Relaxed structures from a DFT study of Re on Ga's site in Ga2O3 (R-3c)

They can include metastable forms and reference structures, such as a clean host or a free molecule. Learned potentials proposed many of the starting structures, and made any amorphous part.

A periodic cell (Ga31O48Re, charge +4), relaxed in r2SCAN with forces of up to 0.46 eV/Å left:
80
Lattice="-4.9855 -8.6352 0 -9.971 0 0 -4.9855 -2.8784 -8.9624" pbc="T T T"
Ga -14.954 -8.637 -8.665
Ga -10.047 -8.558 -8.746
Ga -7.505 -4.423 -8.743
Ga -12.353 -4.292 -8.745
O -13.93 -10.094 -7.858
O -16.727 -8.79 -7.859
O -9.238 -7.079 -7.86
O -14.204 -7.02 -7.859
O -11.478 -5.733 -7.861
O -9.191 -4.461 -7.86
O -9.17 -10.155 -7.801
O -11.729 -8.807 -7.828
O -6.445 -5.758 -7.83
O -14.173 -4.25 -7.796
O -6.558 -2.858 -7.798
O -11.731 -2.705 -7.828
Ga -12.447 -7.161 -7.032
Ga -7.517 -7.201 -7.033
Ga -9.943 -2.91 -7.033
Re -4.983 -2.881 -6.91
Ga -17.282 -10.022 -6.375
Ga -12.584 -9.962 -6.376
Ga -14.99 -5.925 -6.375
Ga -9.969 -5.758 -6.422
O -8.269 -8.56 -5.651
O -8.393 -2.886 -5.651
O -15.616 -10.214 -5.59
O -10.758 -10.247 -5.616
O -13.259 -8.428 -5.59
O -15.986 -7.275 -5.59
O -10.965 -7.2 -5.616
O -8.221 -5.901 -5.617
O -13.243 -5.835 -5.648
O -10.721 -4.175 -5.618
O -5.689 -4.204 -5.624
O -13.456 -2.828 -5.625
Ga -9.961 -8.593 -4.754
Ga -12.43 -4.346 -4.753
Ga -7.515 -4.333 -4.754
Ga -14.954 -8.637 -4.702
Ga -12.461 -7.197 -4.176
Ga -7.477 -7.196 -4.175
Ga -9.969 -2.881 -4.176
Ga -4.987 -2.878 -3.926
O -11.467 -8.646 -3.386
O -9.198 -7.33 -3.364
O -11.718 -5.638 -3.363
O -6.721 -5.611 -3.387
O -8.991 -4.303 -3.364
O -4 -4.348 -3.375
O -11.718 -3.017 -3.385
O -6.75 -2.997 -3.372
O -4.203 -1.293 -3.372
O -6.497 -8.637 -3.342
O -14.196 -7.325 -3.341
O -9.214 -1.311 -3.341
Ga -9.969 -5.758 -2.565
Ga -5.008 -5.781 -2.552
Ga -2.459 -1.451 -2.551
Ga -7.485 -1.409 -2.548
Ga -9.928 -8.635 -1.951
Ga -12.479 -4.354 -1.951
Ga -7.499 -4.285 -1.951
Ga -14.955 -8.637 -1.927
O -5.755 -4.431 -1.161
O -3.255 -2.776 -1.157
O -5.939 -1.437 -1.159
O -8.189 -8.782 -1.085
O -13.215 -8.738 -1.081
O -10.662 -7.077 -1.132
O -5.768 -7.082 -1.082
O -13.475 -5.789 -1.087
O -8.483 -5.701 -1.131
O -10.761 -4.502 -1.132
O -8.243 -2.707 -1.086
O -10.925 -1.457 -1.081
Ga -12.37 -7.176 -0.388
Ga -7.54 -7.13 -0.387
Ga -9.996 -2.969 -0.389
Ga -4.983 -2.881 -0.306

A periodic cell (Ga31O48Re, charge +2, atomic moments summing to 2 μB), relaxed in r2SCAN with forces of up to 0.30 eV/Å left:
80
Lattice="-4.9855 -8.6352 0 -9.971 0 0 -4.9855 -2.8784 -8.9624" pbc="T T T"
Ga -14.953 -8.638 -8.671
Ga -10 -8.602 -8.707
Ga -7.493 -4.376 -8.712
Ga -12.405 -4.302 -8.715
O -9.036 -10.084 -7.868
O -16.702 -8.765 -7.852
O -9.224 -7.069 -7.852
O -14.197 -7.049 -7.852
O -11.478 -5.745 -7.855
O -9.202 -4.454 -7.851
O -6.662 -2.807 -7.852
O -13.952 -10.086 -7.849
O -11.716 -8.788 -7.83
O -6.467 -5.758 -7.836
O -14.161 -4.379 -7.849
O -11.711 -2.726 -7.836
Ga -12.448 -7.177 -7.026
Ga -7.498 -7.193 -7.024
Ga -9.958 -2.898 -7.023
Re -4.986 -2.889 -6.926
Ga -17.357 -10.033 -6.421
Ga -12.54 -10.004 -6.403
Ga -14.97 -5.859 -6.41
Ga -9.97 -5.757 -6.429
O -15.667 -10.21 -5.599
O -10.753 -10.209 -5.59
O -13.243 -8.462 -5.595
O -8.248 -8.529 -5.623
O -15.961 -7.237 -5.595
O -10.958 -7.195 -5.608
O -13.229 -5.863 -5.625
O -8.23 -5.894 -5.608
O -10.725 -4.184 -5.609
O -5.723 -4.225 -5.587
O -8.424 -2.881 -5.627
O -13.439 -2.849 -5.605
Ga -9.96 -8.603 -4.762
Ga -12.443 -4.342 -4.759
Ga -7.508 -4.33 -4.756
Ga -14.959 -8.638 -4.738
Ga -12.463 -7.197 -4.18
Ga -7.475 -7.197 -4.18
Ga -9.973 -2.879 -4.183
Ga -4.992 -2.88 -4.008
O -11.47 -8.641 -3.377
O -6.498 -8.638 -3.354
O -14.199 -7.324 -3.356
O -9.204 -7.326 -3.36
O -11.711 -5.634 -3.362
O -6.724 -5.618 -3.371
O -8.995 -4.311 -3.362
O -4.003 -4.336 -3.365
O -11.716 -3.014 -3.377
O -6.743 -3 -3.36
O -9.215 -1.312 -3.358
O -4.212 -1.302 -3.365
Ga -9.97 -5.759 -2.547
Ga -4.999 -5.776 -2.538
Ga -7.486 -1.417 -2.539
Ga -2.47 -1.446 -2.539
Ga -14.954 -8.637 -1.94
Ga -9.951 -8.633 -1.945
Ga -12.466 -4.339 -1.947
Ga -7.491 -4.304 -1.944
O -13.21 -8.751 -1.121
O -8.212 -8.773 -1.105
O -10.7 -7.073 -1.125
O -5.759 -7.075 -1.113
O -13.456 -5.769 -1.113
O -8.47 -5.734 -1.125
O -10.739 -4.473 -1.127
O -5.75 -4.442 -1.138
O -3.252 -2.767 -1.14
O -8.238 -2.732 -1.107
O -10.936 -1.455 -1.112
O -5.948 -1.441 -1.141
Ga -12.426 -7.186 -0.337
Ga -7.506 -7.164 -0.338
Ga -9.979 -2.924 -0.339
Ga -4.983 -2.884 -0.301

A periodic cell (Ga31O48Re, atomic moments summing to 1.9 μB), relaxed in r2SCAN with forces of up to 0.36 eV/Å left:
80
Lattice="-4.9855 -8.6352 0 -9.971 0 0 -4.9855 -2.8784 -8.9624" pbc="T T T"
Ga -14.953 -8.634 -8.675
Ga -9.98 -8.618 -8.685
Ga -12.436 -4.325 -8.686
Ga -7.491 -4.339 -8.674
O -8.93 -9.987 -7.878
O -11.475 -5.766 -7.851
O -14.158 -4.531 -7.894
O -6.832 -2.751 -7.88
O -14 -10.07 -7.845
O -11.708 -8.761 -7.845
O -16.675 -8.747 -7.845
O -14.193 -7.083 -7.846
O -9.213 -7.059 -7.848
O -6.492 -5.764 -7.844
O -9.228 -4.455 -7.847
O -11.705 -2.747 -7.846
Ga -12.457 -7.195 -7.02
Ga -7.482 -7.192 -7.02
Ga -9.971 -2.887 -7.019
Re -4.97 -2.875 -6.934
Ga -12.499 -10.057 -6.446
Ga -17.411 -10.048 -6.433
Ga -14.949 -5.792 -6.439
Ga -9.971 -5.761 -6.433
O -15.693 -10.204 -5.598
O -10.778 -10.172 -5.558
O -13.228 -8.497 -5.599
O -8.237 -8.505 -5.602
O -15.938 -7.207 -5.599
O -10.952 -7.194 -5.601
O -13.216 -5.888 -5.605
O -8.238 -5.895 -5.603
O -10.717 -4.194 -5.602
O -5.751 -4.246 -5.554
O -8.459 -2.879 -5.602
O -13.367 -2.849 -5.539
Ga -14.955 -8.635 -4.764
Ga -9.967 -8.618 -4.766
Ga -12.443 -4.335 -4.767
Ga -7.5 -4.327 -4.769
Ga -12.464 -7.199 -4.187
Ga -7.474 -7.198 -4.187
Ga -9.969 -2.876 -4.185
Ga -4.978 -2.881 -4.122
O -11.484 -8.632 -3.356
O -6.495 -8.634 -3.361
O -14.196 -7.327 -3.358
O -9.212 -7.321 -3.367
O -11.702 -5.631 -3.365
O -6.723 -5.633 -3.356
O -8.992 -4.319 -3.364
O -3.999 -4.324 -3.355
O -6.722 -3.01 -3.362
O -9.213 -1.308 -3.358
O -4.227 -1.305 -3.357
O -11.695 -3.008 -3.348
Ga -9.968 -5.758 -2.54
Ga -4.982 -5.765 -2.536
Ga -7.48 -1.441 -2.538
Ga -2.486 -1.436 -2.535
Ga -14.954 -8.637 -1.934
Ga -9.975 -8.633 -1.948
Ga -12.456 -4.316 -1.948
Ga -7.476 -4.329 -1.949
O -13.213 -8.766 -1.12
O -8.246 -8.767 -1.143
O -10.725 -7.066 -1.129
O -5.74 -7.068 -1.121
O -8.459 -5.762 -1.127
O -13.435 -5.749 -1.139
O -10.72 -4.452 -1.129
O -5.738 -4.447 -1.13
O -8.224 -2.761 -1.143
O -3.25 -2.755 -1.126
O -10.955 -1.441 -1.123
O -5.96 -1.445 -1.13
Ga -12.455 -7.185 -0.312
Ga -7.487 -7.205 -0.308
Ga -9.963 -2.886 -0.318
Ga -4.982 -2.883 -0.3

A periodic cell (Ga31O48Re, charge +1, atomic moments summing to 2.9 μB), relaxed in r2SCAN with forces of up to 0.13 eV/Å left:
80
Lattice="-4.9855 -8.6352 0 -9.971 0 0 -4.9855 -2.8784 -8.9624" pbc="T T T"
Ga -14.954 -8.636 -8.673
Ga -9.986 -8.612 -8.694
Ga -12.433 -4.315 -8.695
Ga -7.487 -4.346 -8.695
O -8.984 -10.038 -7.858
O -9.218 -7.063 -7.851
O -11.476 -5.755 -7.853
O -14.166 -4.471 -7.856
O -9.21 -4.452 -7.851
O -6.756 -2.763 -7.857
O -13.981 -10.078 -7.848
O -16.689 -8.755 -7.848
O -11.711 -8.77 -7.842
O -14.193 -7.071 -7.848
O -6.485 -5.76 -7.843
O -11.708 -2.738 -7.842
Ga -12.45 -7.187 -7.023
Ga -7.49 -7.19 -7.022
Ga -9.965 -2.895 -7.022
Re -4.984 -2.881 -6.937
Ga -17.383 -10.036 -6.433
Ga -12.528 -10.039 -6.432
Ga -14.953 -5.835 -6.431
Ga -9.969 -5.759 -6.434
O -15.685 -10.207 -5.599
O -10.766 -10.191 -5.585
O -13.232 -8.486 -5.598
O -8.24 -8.515 -5.608
O -15.948 -7.22 -5.596
O -10.952 -7.194 -5.606
O -13.219 -5.881 -5.608
O -8.232 -5.893 -5.606
O -10.722 -4.191 -5.607
O -5.732 -4.233 -5.586
O -13.409 -2.852 -5.585
O -8.448 -2.883 -5.606
Ga -14.955 -8.638 -4.752
Ga -9.963 -8.61 -4.764
Ga -12.442 -4.337 -4.765
Ga -7.501 -4.328 -4.763
Ga -12.463 -7.199 -4.185
Ga -7.474 -7.198 -4.184
Ga -9.969 -2.878 -4.185
Ga -4.984 -2.879 -4.07
O -11.476 -8.637 -3.367
O -6.494 -8.636 -3.358
O -14.197 -7.327 -3.357
O -9.209 -7.324 -3.362
O -11.706 -5.63 -3.362
O -6.722 -5.623 -3.366
O -8.99 -4.317 -3.362
O -3.998 -4.328 -3.365
O -11.706 -3.011 -3.366
O -6.73 -3.007 -3.363
O -9.215 -1.309 -3.357
O -4.221 -1.301 -3.363
Ga -9.968 -5.758 -2.54
Ga -4.987 -5.769 -2.539
Ga -7.484 -1.43 -2.539
Ga -2.478 -1.44 -2.54
Ga -14.955 -8.637 -1.935
Ga -9.966 -8.632 -1.944
Ga -12.457 -4.325 -1.944
Ga -7.482 -4.319 -1.943
O -13.214 -8.761 -1.118
O -8.231 -8.772 -1.128
O -10.72 -7.067 -1.125
O -5.748 -7.07 -1.117
O -13.446 -5.757 -1.127
O -8.462 -5.755 -1.124
O -10.724 -4.457 -1.126
O -5.739 -4.446 -1.134
O -3.25 -2.756 -1.133
O -8.23 -2.749 -1.127
O -10.945 -1.448 -1.117
O -5.96 -1.442 -1.132
Ga -12.45 -7.187 -0.316
Ga -7.491 -7.192 -0.315
Ga -9.965 -2.897 -0.315
Ga -4.983 -2.88 -0.299

A periodic cell (Ga31O48Re, charge +3, atomic moments summing to 1 μB), relaxed in r2SCAN with forces of up to 0.33 eV/Å left:
80
Lattice="-4.9855 -8.6352 0 -9.971 0 0 -4.9855 -2.8784 -8.9624" pbc="T T T"
Ga -12.353 -4.295 -8.754
Ga -14.945 -8.636 -8.667
Ga -10.02 -8.594 -8.72
Ga -7.491 -4.377 -8.708
O -13.95 -10.088 -7.851
O -16.709 -8.771 -7.858
O -9.234 -7.074 -7.856
O -14.206 -7.011 -7.854
O -11.484 -5.733 -7.859
O -9.2 -4.457 -7.854
O -9.092 -10.084 -7.791
O -11.724 -8.786 -7.826
O -6.446 -5.751 -7.826
O -14.19 -4.239 -7.849
O -6.634 -2.801 -7.843
O -11.719 -2.719 -7.845
Ga -12.452 -7.166 -7.03
Ga -7.512 -7.195 -7.029
Ga -9.956 -2.902 -7.023
Re -4.965 -2.89 -6.921
Ga -17.332 -10.019 -6.408
Ga -12.561 -9.991 -6.403
Ga -15 -5.903 -6.363
Ga -9.972 -5.758 -6.426
O -10.747 -10.251 -5.619
O -15.655 -10.214 -5.597
O -8.261 -8.534 -5.629
O -13.252 -8.449 -5.597
O -15.982 -7.267 -5.587
O -10.965 -7.198 -5.613
O -8.229 -5.898 -5.613
O -13.245 -5.836 -5.645
O -10.726 -4.181 -5.611
O -5.721 -4.214 -5.596
O -8.419 -2.878 -5.63
O -13.435 -2.829 -5.617
Ga -9.962 -8.603 -4.758
Ga -7.518 -4.332 -4.759
Ga -14.957 -8.649 -4.723
Ga -12.436 -4.342 -4.75
Ga -12.462 -7.201 -4.182
Ga -7.479 -7.203 -4.174
Ga -9.972 -2.882 -4.181
Ga -4.987 -2.896 -3.974
O -11.467 -8.649 -3.388
O -14.197 -7.327 -3.356
O -9.203 -7.332 -3.361
O -11.714 -5.641 -3.364
O -6.725 -5.618 -3.378
O -8.994 -4.309 -3.358
O -3.998 -4.35 -3.362
O -11.715 -3.019 -3.376
O -6.745 -3.004 -3.367
O -4.209 -1.307 -3.375
O -6.497 -8.643 -3.345
O -9.215 -1.314 -3.349
Ga -9.967 -5.763 -2.554
Ga -7.484 -1.418 -2.556
Ga -5.006 -5.786 -2.54
Ga -2.467 -1.453 -2.538
Ga -9.935 -8.636 -1.951
Ga -14.954 -8.638 -1.935
Ga -12.474 -4.349 -1.947
Ga -7.493 -4.301 -1.945
O -5.935 -1.448 -1.161
O -8.201 -8.781 -1.1
O -13.206 -8.742 -1.104
O -10.677 -7.078 -1.132
O -5.756 -7.076 -1.105
O -13.461 -5.783 -1.096
O -8.469 -5.725 -1.119
O -10.749 -4.496 -1.132
O -5.749 -4.44 -1.145
O -3.241 -2.772 -1.137
O -8.243 -2.716 -1.092
O -10.926 -1.456 -1.094
Ga -12.389 -7.179 -0.363
Ga -9.998 -2.955 -0.378
Ga -7.508 -7.163 -0.345
Ga -4.971 -2.889 -0.303

A periodic cell (Ga75O114Re, charge +4), relaxed in r2SCAN:
190
Lattice="7.4783 10.0743 4.4812 12.4638 -1.4392 -4.4812 -4.9855 11.5135 -4.4812" pbc="T T T"
O 8.268 8.719 -7.799
O 5.91 10.072 -7.798
O 8.26 11.438 -7.798
Re 7.481 10.076 -6.904
Ga 7.45 7.035 -6.387
Ga 4.863 11.62 -6.387
Ga 10.127 11.571 -6.387
O 9.196 4.488 -5.618
O 6.468 5.701 -5.577
O 11.461 5.79 -5.608
O 4.251 7.07 -5.613
O 9.186 7.127 -5.644
O 1.778 8.77 -5.608
O 6.775 8.751 -5.621
O 11.696 8.782 -5.613
O 4.073 10.072 -5.645
O 8.979 10.128 -5.62
O 6.685 11.346 -5.616
O 1.783 11.382 -5.618
O 11.774 11.387 -5.577
O 9.18 13.027 -5.645
O 4.197 13.138 -5.577
O 6.491 14.374 -5.612
O 11.46 14.356 -5.618
O 9.2 15.666 -5.609
Ga 12.455 4.356 -4.792
Ga 0.039 8.625 -4.792
Ga 9.944 17.244 -4.792
Ga 7.479 4.285 -4.746
Ga 4.941 8.623 -4.731
Ga 10.006 8.604 -4.731
Ga 2.465 12.971 -4.746
Ga 7.492 13 -4.731
Ga 12.495 12.971 -4.746
Ga 12.383 1.527 -4.274
Ga -2.375 10.103 -4.274
Ga 12.43 18.596 -4.275
Ga 4.974 5.745 -4.165
Ga 9.964 5.743 -4.185
Ga 2.484 10.09 -4.185
Ga 12.482 10.072 -4.166
Ga 4.982 14.41 -4.166
Ga 9.989 14.394 -4.185
Ga 7.478 10.078 -3.902
O 8.512 -0.032 -3.384
O 8.236 2.994 -3.356
O 13.195 2.991 -3.372
O 10.949 4.306 -3.376
O 3.243 5.636 -3.357
O 8.234 5.626 -3.367
O 13.212 5.616 -3.364
O 0.75 7.34 -3.364
O 5.748 7.342 -3.378
O 10.716 7.317 -3.362
O 8.462 8.61 -3.369
O 13.443 8.626 -3.357
O -1.514 8.668 -3.372
O 3.472 8.652 -3.362
O 10.713 9.944 -3.377
O 0.748 9.955 -3.376
O 5.717 9.958 -3.368
O 3.248 11.647 -3.367
O 8.259 11.661 -3.367
O 5.978 12.942 -3.377
O 0.968 12.961 -3.356
O 10.956 12.954 -3.367
O -1.789 14.236 -3.384
O 8.25 14.258 -3.362
O 13.234 14.272 -3.356
O 5.753 15.965 -3.357
O 10.741 15.966 -3.377
O 15.717 16.023 -3.384
O 8.475 17.271 -3.365
O 10.758 18.568 -3.372
O 10.707 1.26 -3.345
O 5.969 4.319 -3.345
O 13.219 11.646 -3.345
O -1.768 11.689 -3.346
O 3.25 14.262 -3.345
O 13.501 17.278 -3.346
Ga 14.926 2.886 -2.554
Ga -2.47 7.221 -2.553
Ga 9.982 20.12 -2.553
Ga 4.992 2.884 -2.541
Ga 9.964 2.903 -2.529
Ga 2.484 7.203 -2.534
Ga 7.471 7.166 -2.511
Ga 12.465 7.186 -2.534
Ga 0.026 11.509 -2.529
Ga 4.963 11.539 -2.51
Ga 10.005 11.524 -2.51
Ga 14.952 11.517 -2.542
Ga 2.495 15.826 -2.542
Ga 7.49 15.838 -2.534
Ga 12.448 15.814 -2.529
Ga 5.033 -0.008 -1.979
Ga 12.447 4.318 -1.951
Ga 0.009 8.651 -1.951
Ga 17.435 12.998 -1.979
Ga -0.029 17.237 -1.979
Ga 9.981 17.256 -1.951
Ga 2.485 4.325 -1.948
Ga 7.478 4.314 -1.928
Ga 4.973 8.628 -1.913
Ga 9.987 8.629 -1.913
Ga 14.956 8.625 -1.948
Ga 2.49 12.958 -1.928
Ga 7.479 12.97 -1.912
Ga 12.471 12.955 -1.927
Ga 4.997 17.276 -1.948
O 4.285 1.558 -1.135
O 1.483 2.859 -1.095
O 6.494 2.886 -1.113
O -0.772 4.213 -1.145
O 4.211 4.172 -1.111
O 9.218 4.198 -1.117
O 1.724 5.887 -1.125
O 6.716 5.887 -1.119
O 11.707 5.886 -1.121
O 16.682 5.86 -1.145
O 3.997 7.19 -1.121
O 8.986 7.201 -1.115
O 13.984 7.186 -1.125
O 1.737 8.509 -1.121
O 6.724 8.516 -1.129
O 11.72 8.503 -1.121
O 16.728 8.49 -1.096
O 4.237 10.208 -1.114
O 9.208 10.201 -1.128
O 14.226 10.196 -1.111
O 1.52 11.508 -1.117
O 6.506 11.51 -1.128
O 11.488 11.509 -1.118
O 16.453 11.567 -1.135
O 4.234 12.831 -1.118
O 9.216 12.818 -1.114
O 14.199 12.817 -1.113
O 1.746 14.524 -1.113
O 6.721 14.534 -1.121
O 11.7 14.52 -1.117
O 8.995 15.831 -1.121
O 4.002 15.858 -1.11
O 1.701 17.101 -1.136
O 6.73 17.154 -1.125
O 4.228 18.877 -1.096
O 6.529 20.152 -1.145
Ga 2.577 1.466 -0.394
Ga 17.387 10.134 -0.393
Ga 2.475 18.626 -0.394
Ga 4.975 5.748 -0.308
Ga 9.972 5.76 -0.292
Ga 2.496 10.074 -0.292
Ga 7.479 10.075 -0.283
Ga 12.479 10.071 -0.308
Ga 4.984 14.408 -0.308
Ga 9.97 14.392 -0.291
Ga 4.991 2.893 0.293
Ga 2.483 7.195 0.291
Ga 7.478 7.19 0.297
Ga 12.472 7.189 0.291
Ga 4.981 11.519 0.298
Ga 9.979 11.517 0.298
Ga 14.945 11.512 0.293
Ga 2.503 15.822 0.293
Ga 7.483 15.842 0.291
O 5.735 4.447 1.118
O 3.46 5.747 1.109
O 8.461 5.767 1.138
O 5.743 7.062 1.12
O 10.733 7.064 1.121
O 3.244 8.764 1.121
O 8.234 8.766 1.135
O 13.238 8.759 1.11
O 5.968 10.077 1.135
O 10.958 10.079 1.12
O 3.257 11.38 1.139
O 8.236 11.384 1.135
O 13.227 11.379 1.118
O 5.737 13.086 1.12
O 10.721 13.08 1.139
O 3.477 14.401 1.118
O 8.461 14.399 1.121
O 5.741 15.721 1.11
Ga 4.98 8.626 1.899
Ga 9.985 8.637 1.9
Ga 7.473 12.965 1.9
Ga 7.479 10.075 2.525
O 6.527 8.624 3.399
O 9.213 9.977 3.399
O 6.698 11.626 3.399

A periodic cell (Ga75O114Re, charge +2, atomic moments summing to 2 μB), relaxed in r2SCAN with forces of up to 0.20 eV/Å left:
190
Lattice="7.4783 10.0743 4.4812 12.4638 -1.4392 -4.4812 -4.9855 11.5135 -4.4812" pbc="T T T"
O 5.819 10.142 -7.861
O 8.412 11.507 -7.869
O 8.278 8.595 -7.843
Re 7.481 10.063 -6.931
Ga 7.466 7.096 -6.414
Ga 4.911 11.58 -6.411
Ga 10.053 11.559 -6.433
O 9.207 4.467 -5.613
O 6.485 5.723 -5.592
O 11.474 5.773 -5.608
O 4.241 7.065 -5.611
O 9.203 7.096 -5.625
O 6.741 8.727 -5.588
O 1.762 8.768 -5.607
O 11.7 8.774 -5.61
O 4.045 10.075 -5.628
O 8.992 10.107 -5.608
O 1.762 11.384 -5.613
O 6.701 11.375 -5.597
O 11.734 11.389 -5.595
O 4.212 13.113 -5.59
O 9.203 13.063 -5.622
O 6.495 14.385 -5.609
O 11.475 14.378 -5.612
O 9.209 15.687 -5.608
Ga 7.481 4.298 -4.764
Ga 12.46 4.333 -4.787
Ga 0.024 8.632 -4.786
Ga 4.956 8.624 -4.753
Ga 9.992 8.615 -4.75
Ga 2.477 12.964 -4.762
Ga 7.491 12.984 -4.756
Ga 12.478 12.962 -4.767
Ga 9.961 17.258 -4.787
Ga 12.436 1.473 -4.227
Ga 4.981 5.749 -4.179
Ga 9.969 5.749 -4.191
Ga -2.426 10.093 -4.239
Ga 2.49 10.085 -4.19
Ga 12.472 10.075 -4.181
Ga 4.986 14.403 -4.178
Ga 9.983 14.393 -4.192
Ga 12.449 18.651 -4.233
Ga 7.471 10.071 -3.992
O 8.489 -0.019 -3.373
O 8.238 3 -3.361
O 13.209 3.005 -3.369
O 5.97 4.317 -3.356
O 10.951 4.313 -3.371
O 3.247 5.634 -3.362
O 8.236 5.626 -3.369
O 13.215 5.625 -3.365
O 0.757 7.335 -3.366
O 5.745 7.333 -3.37
O 10.721 7.322 -3.364
O 3.474 8.645 -3.365
O 8.462 8.618 -3.363
O 13.443 8.633 -3.361
O -1.508 8.652 -3.371
O 10.717 9.945 -3.375
O 0.755 9.952 -3.37
O 5.721 9.953 -3.359
O 3.25 11.647 -3.367
O 13.221 11.644 -3.357
O -1.74 11.668 -3.356
O 8.249 11.65 -3.366
O 5.974 12.945 -3.374
O 0.977 12.96 -3.362
O 10.956 12.955 -3.368
O -1.754 14.263 -3.377
O 3.252 14.263 -3.355
O 8.244 14.258 -3.364
O 13.229 14.266 -3.362
O 5.75 15.963 -3.361
O 10.736 15.963 -3.372
O 15.719 15.99 -3.375
O 8.469 17.27 -3.365
O 13.48 17.271 -3.354
O 10.743 18.572 -3.369
O 10.718 1.282 -3.348
Ga 4.988 2.881 -2.54
Ga 9.971 2.893 -2.536
Ga 14.944 2.89 -2.549
Ga -2.474 7.208 -2.548
Ga 2.489 7.2 -2.536
Ga 7.474 7.174 -2.522
Ga 12.466 7.193 -2.536
Ga 0.015 11.513 -2.536
Ga 4.971 11.532 -2.519
Ga 9.993 11.521 -2.523
Ga 14.955 11.515 -2.54
Ga 2.496 15.83 -2.541
Ga 7.486 15.835 -2.536
Ga 12.456 15.821 -2.536
Ga 9.975 20.132 -2.547
Ga 5.008 0 -1.963
Ga 2.491 4.323 -1.951
Ga 12.457 4.32 -1.953
Ga 0.006 8.645 -1.953
Ga 17.445 12.973 -1.963
Ga -0.011 17.255 -1.966
Ga 9.978 17.262 -1.953
Ga 7.479 4.314 -1.941
Ga 4.979 8.631 -1.927
Ga 9.982 8.633 -1.928
Ga 14.959 8.63 -1.948
Ga 2.491 12.958 -1.94
Ga 7.477 12.963 -1.93
Ga 12.469 12.954 -1.942
Ga 4.993 17.273 -1.949
O 4.25 1.565 -1.129
O 1.503 2.876 -1.122
O 6.496 2.882 -1.119
O -0.764 4.194 -1.127
O 4.222 4.184 -1.121
O 9.218 4.194 -1.121
O 1.731 5.889 -1.126
O 6.721 5.886 -1.122
O 11.708 5.887 -1.124
O 16.693 5.875 -1.131
O 4.001 7.194 -1.122
O 8.99 7.198 -1.121
O 13.982 7.191 -1.124
O 1.738 8.511 -1.123
O 6.725 8.512 -1.13
O 11.717 8.505 -1.123
O 16.712 8.499 -1.11
O 4.232 10.207 -1.118
O 9.212 10.203 -1.13
O 14.216 10.199 -1.116
O 1.515 11.512 -1.121
O 6.503 11.511 -1.129
O 11.488 11.511 -1.123
O 16.465 11.536 -1.128
O 4.231 12.828 -1.121
O 9.216 12.821 -1.123
O 14.202 12.817 -1.119
O 1.742 14.524 -1.119
O 6.722 14.529 -1.124
O 11.705 14.52 -1.122
O 4.006 15.844 -1.117
O 8.995 15.831 -1.125
O 1.722 17.122 -1.13
O 6.729 17.148 -1.125
O 4.231 18.855 -1.112
O 6.516 20.151 -1.134
Ga 2.522 1.453 -0.34
Ga 4.981 5.754 -0.304
Ga 9.973 5.76 -0.295
Ga 2.494 10.076 -0.293
Ga 7.481 10.075 -0.291
Ga 12.474 10.073 -0.303
Ga 17.427 10.104 -0.345
Ga 4.987 14.401 -0.302
Ga 9.971 14.392 -0.295
Ga 2.487 18.666 -0.348
Ga 4.989 2.888 0.289
Ga 2.486 7.198 0.291
Ga 7.48 7.193 0.294
Ga 12.47 7.192 0.291
Ga 4.984 11.517 0.297
Ga 9.977 11.516 0.295
Ga 14.955 11.51 0.292
Ga 2.5 15.826 0.291
Ga 7.484 15.838 0.29
O 5.741 4.449 1.116
O 3.469 5.758 1.112
O 8.462 5.762 1.126
O 5.743 7.065 1.115
O 10.731 7.068 1.118
O 3.25 8.765 1.12
O 8.235 8.765 1.119
O 13.23 8.762 1.113
O 5.969 10.075 1.122
O 10.96 10.077 1.113
O 3.254 11.383 1.128
O 8.237 11.384 1.119
O 13.227 11.382 1.118
O 5.741 13.086 1.115
O 10.727 13.083 1.123
O 3.477 14.396 1.118
O 8.459 14.396 1.116
O 5.745 15.71 1.113
Ga 4.989 8.632 1.923
Ga 9.978 8.641 1.92
Ga 7.477 12.957 1.924
Ga 7.483 10.075 2.526
O 6.516 8.624 3.369
O 9.225 9.957 3.357
O 6.711 11.638 3.363
